Simulation summary

| Formula | Space group | Case | Functional | Remark | Result | lab value |
|---|---|---|---|---|---|---|
| Co1 Ni1 Ta4 | I422 | - | PET-OMat-S (machine-learned potential) | - | formation energy -0.24 eV per atom | - |
| As1 La1 Ta1 | P4/nmm | - | GGA-PBEsol | - | lowest optical phonon at the zone centre (negative if imaginary) 87.83 cm⁻¹ | - |
| Ag2 Ba1 S3 Se1 Si1 | Cm | - | BLYP | - | mean electron effective mass 0.20 electron masses | - |
| MgZn4Se3Te2 | R3m | -1% biaxial strain in the (0001) plane | r²SCAN | - | lowest optical phonon at the zone centre (negative if imaginary) 28.08 cm⁻¹ | - |
| zircon-type ScVO4 | I41/amd | - | GW (G₀W₀@PBE) | - | theoretical band gap 4.57 eV | optical gap = 3.49 eV (77 K, lowest band of the luminescence excitation spectrum) |
| O9 Se4 | R-3 | -2% biaxial strain parallel to (0001) | r2SCAN+D3(BJ) | - | energy relative to the unstrained cell 3.387 meV/atom; mean in-plane stress, positive in tension -2.478 GPa | - |
| RuCuBi2O6 | R3 | at 4 GPa | PET-OMat-S (machine-learned potential) | not the ground state | lowest optical phonon at the zone centre (negative if imaginary) 62.25 cm⁻¹ | - |
| Mg3Pt2Au | P4/mmm | -1.5% biaxial strain in the (110) plane | PET-OMAD-S (machine-learned potential) | without LO-TO splitting | highest zone-center phonon frequency 320 cm⁻¹ | - |